Computed values

SCAN gives orthorhombic InB4P4Sb (Imm2) (remark: doubtful: it includes the strain energy of another functional's geometry) a formation energy of -0.02 eV/atom.
DFT-r2SCAN gives rhombohedral BaNi2Si (R-3m) a phonon-limited resistivity at 300 K of 17.9 μΩ cm.
DFT-HSE06 predicts that rhombohedral KRhTe2 (R-3m) has a formation energy of -0.82 eV/atom.
MACE-MPA-0 (machine-learned potential) gives orthorhombic TaZr3Ga2 (Fmm2) (remark: without LO-TO splitting) a highest zone-center phonon frequency of 177 cm-1.
DFT-PBEsol predicts that orthorhombic Hf3ZrTi2Au3Cu3 (Cmm2) (-1.2% [001] uniaxial strain) has a lowest optical phonon at the zone centre (negative if imaginary) of 50.67 cm⁻¹.
PET-OMAD-S (machine-learned potential) predicts that TiZnAl (Immm) has a formation energy of -0.30 eV/atom.
DFT-r2SCAN gives TaNbB4 (Pmmm) (1 + 1 superlattice) a density of states within about 0.4 eV of the Fermi level of 0.319 states/eV per atom, a Drude plasma energy (mean over directions) of 8.637 eV and a resistivity times mean free path, ρλ (mean over directions) of 6.162 10⁻¹⁶ Ω m².
DFT-r2SCAN gives orthorhombic CuCrO2 (Cmcm) (-1.5% [100] uniaxial strain) a volume of 10.7 Å³/atom. Experimentally, unstrained CuCrO2 (R-3m) has a volume of 10.91 Å³/atom (diffraction).
DFT-r2SCAN predicts that monoclinic Ag2HgGeTe3S (Cm) has a formation energy of -0.16 eV/atom.
DFT-r2SCAN predicts that tetragonal WPt2Cu (P4/mmm) ((100) in-plane biaxial strain of -0.75%) (remark: without LO-TO splitting) has a highest zone-center phonon frequency of 222 cm-1.
DFT-PBEsol gives orthorhombic TaTi3Si8 (C222) a formation energy of -0.66 eV/atom.
DFT-PBEsol predicts that tetragonal ordered Mg0.25Hg0.75Te (P-4m2) (remark: without LO-TO splitting) has a highest zone-center phonon frequency of 256 cm-1.